Formula & Symmetry & Functional & Volume [Å³/atom] & experiment \\
\hline
B2Al4P5As & P3m1, #156 & N12 & 17.3 & - \\
KAlSiO4 & I-4, #82 & SevenNet-0+D3(BJ) (machine-learned potential) & 15.4 & KAlSiO4 (P63): volume = 14.35 Å³/atom (diffraction) \\